DFT results

According to rigid-ion Morse (force field), MnSiO3 (R-3) has a volume of 10 Å³ per atom. As measured, MnSiO3 (P-1) has a volume of 11.50 Å³/atom (diffraction).
According to DFT-HSE06, Bi1 Nb1 O4 (C2/c) (under biaxial strain of -2% in the (001) plane) has a theoretical minimum direct band gap of 3.839 eV. Experiment gives Bi1 Nb1 O4 (P-1) an optical gap of 3.36 eV (at an unstated temperature, by diffuse reflectance, on a polycrystal).
At the DFT-PBEsol level, β-TeO3 (uniaxial [0001] strain of +1.6%) shows a volume of 12 Å³ per atom. In the lab, unstrained TeO3 (R-3c) shows a volume of 11.27 Å³/atom (diffraction).
At the BEEF-vdW level, Ba2 O6 Pd1 Zr1 (Fm-3m) shows an elastic stiffness coefficient c44 of 79.36 GPa, a Poisson's ratio νH in the Hill approximation of 0.244, an isotropic aggregate VP of 6.200 km/s, a speed of sound (shear waves, polycrystal) of 3.610 km/s and a Debye temperature (elastic) of 492.0 K.
According to MACE-MPA-0 (machine-learned potential), Ni1 Pt2 Ru3 (P4/mmm) (under biaxial strain of -0.75% in the (100) plane) has a volume of 14 Å³ per atom.
According to PET-OMAD-S (machine-learned potential), Ag1 Au2 Sn2 (P-3m1) has an elastic stiffness coefficient c44 of 9.39 GPa, a Poisson's ratio νH in the Hill approximation of 0.447, an isotropic aggregate VP of 2.828 km/s, a speed of sound (shear waves, polycrystal) of 0.878 km/s and a Debye temperature (elastic) of 106.6 K.
At the DFT-PBEsol level, Au2 Cu3 In1 (P-6m2) shows a volume of 15 Å³ per atom.
According to PBEsol+DMFT, Ca2 Ga1 Ir1 Ru1 Si1 (Pmm2) ([010], [100] shear strain component = +6.75%) has a maximum PM-phase persistent d-shell moment of 0.000 μ_B, a largest instantaneous d-shell moment m_inst of 1.389 μ_B and a ratio of the quasiparticle effective mass to the band mass of 1.043.
At the DFT-r2SCAN level, Co1 Cs1 S2 (Immm) (uniaxial [001] strain of -2.4%) shows a d_max from Cs to its first coordination shell of 4.357 Å and a mean transverse normal strain of 0.455 %.
At the r2SCAN+D3(BJ) level, In2 S3 Sb2 Se2 Te1 (Pm) shows a directionally averaged hole effective mass (harmonic mean) of 0.567 m0 and a largest normal-mode wavenumber at the simulation cell's Brillouin-zone center of 337.9 cm^-1.
According to PET-OMat-S (machine-learned potential), InAl4Sb5 (R3m) has an elastic stiffness coefficient c44 of 22.17 GPa, a Poisson's ratio νH in the Hill approximation of 0.269, an estimated Vickers hardness (empirical correlation) of 3.741 GPa, an isotropic aggregate VP of 4.221 km/s, a speed of sound (shear waves, polycrystal) of 2.374 km/s and a Debye temperature (elastic) of 249.3 K.
According to DFT-r2SCAN, Ba4 O8 Si1 Sn1 (Pm) has an effective mass of electrons of 0.58 m0.
According to DFT-HSE06, TiW (P4/nmm) has a theoretical band gap of 0.0 eV.
At the DFT (LDA) level, Al1 Ba1 Ca2 (P4/mmm) (cell parameters taken from BaCa2Mg) (remark: doubtful) shows a density of states N(E) averaged over approximately EF ± 0.2 eV of 1.253 states/eV per atom.
At the HSEsol level, Au2 Sb1 (Fm-3m) shows a theoretical band gap of 0.0 eV.
At the DFT-PBEsol level, As1 Cd1 P3 Sn2 Zn1 (P1) (under biaxial strain of +1% in the (001) plane) shows a minimum optical phonon frequency ω_min at the Γ point (imaginary modes negative) of 61.48 cm^-1.